{"formula": "ZnPdCa", "sg": "Pnma", "xc": "r²SCAN", "volume per atom [Å3/atom]": 19.9}
{"formula": "AgCuNa4As2", "sg": "C2/m", "xc": "r²SCAN", "volume per atom [Å3/atom]": 21.7}
{"formula": "Zn2InGaO5", "sg": "P63/mmc", "xc": "r²SCAN", "volume per atom [Å3/atom]": 11.7}
{"formula": "(NH4)2Nd2(CO3)(C2O4)3·2H2O", "sg": "P-1", "xc": "r2SCAN+rVV10", "volume per atom [Å3/atom]": 9.8}
{"formula": "IrFeSr4O8", "sg": "Cmmm", "xc": "r2SCAN+U", "volume per atom [Å3/atom]": 13.8}
{"formula": "Hf2NbRh", "sg": "P4/mmm", "xc": "r²SCAN", "volume per atom [Å3/atom]": 18.5}
{"formula": "Zn5Au4Hf", "sg": "P4/mmm", "xc": "r²SCAN", "volume per atom [Å3/atom]": 16.0}
{"formula": "PmCsGeBr6", "sg": "P312", "xc": "r2SCAN+rVV10", "volume per atom [Å3/atom]": 40.1}
{"formula": "GaRhNiLaSb", "sg": "P4/nmm", "xc": "r²SCAN", "volume per atom [Å3/atom]": 19.3}
{"formula": "Ga3AuSr2Ge4", "sg": "P-4m2", "xc": "r²SCAN", "volume per atom [Å3/atom]": 21.6}
{"formula": "MnCuAl", "sg": "P4/nmm", "xc": "r²SCAN", "volume per atom [Å3/atom]": 13.1}
{"formula": "PtCaAs", "sg": "I41md", "xc": "r²SCAN", "volume per atom [Å3/atom]": 21.3}
{"formula": "CsCl-type IrGa", "sg": "Pm-3m", "experimental value": "volume = 13.55 Å³/atom (diffraction)", "xc": "r²SCAN", "volume per atom [Å3/atom]": 13.9}
{"formula": "NaCsSb2", "sg": "Pnma", "xc": "r2SCAN+rVV10", "volume per atom [Å3/atom]": 37.7}
{"formula": "Rh4VGe2", "sg": "R-3m", "xc": "r²SCAN", "volume per atom [Å3/atom]": 14.6}
{"formula": "Ir4CoV4", "sg": "I4/mmm", "xc": "r²SCAN", "volume per atom [Å3/atom]": 13.3}